Calculated properties

Compound	Symmetry	Theory	Volume [Å³ per atom]	measured
Cs2Cu2TiTe4	C222	r2SCAN+rVV10	31.9	-
Bi4Ga2S9	P-3c1	HSE06+D3	23.1	-
Sb4Te3	R-3m	rev-vdW-DF2	32.3	-
Hg2Mo2O7	P-1	r2SCAN	15.1	-
Ni3Ge4	C2/m	r2SCAN	14.0	-
ordered MgSn0.5Si0.5P2	I-4	r2SCAN+rVV10	22.7	-
MnTi2S6	P-3m1	r2SCAN+U	20.4	-
ordered Cd0.5Zn0.5Te	I-42d	r2SCAN	31.9	-
Zr3RhO	Cmcm	r2SCAN	16.8	-
H-phase Ti2AlN	-	r2SCAN	13.1	-
ScNi4Zn	F-43m	r2SCAN	12.5	-
Y4ThN4	I4/m	r2SCAN	17.1	-
CdAlSbS	R3m	r2SCAN	27.3	-
MnTaO4	P21/c	r2SCAN	11.1	-
ZnGa10O16	R3m	r2SCAN	10.4	-
MnScGaS4	Pnma	r2SCAN	20.6	-
Fe4AlGe	P3m1	r2SCAN	12.3	-
Ta3WTe2S6	Imm2	vdW-DF3-opt2	20.8	-
Sr2Zn3O5	Amm2	HSE06	14.6	-
Cd3PI2Cl	Pm	r2SCAN+rVV10	31.6	-
CrFe11Si4	P4mm	r2SCAN	11.2	-
TaPt2	Immm	r2SCAN	15.8	TaPt2 (Cmcm): volume 15.90 Å³/atom (diffraction)
KCu2NbSe4	Ama2	r2SCAN	26.1	volume 25.42 Å³/atom (diffraction)
SrCd2P2	P-3m1	HSE06	24.0	-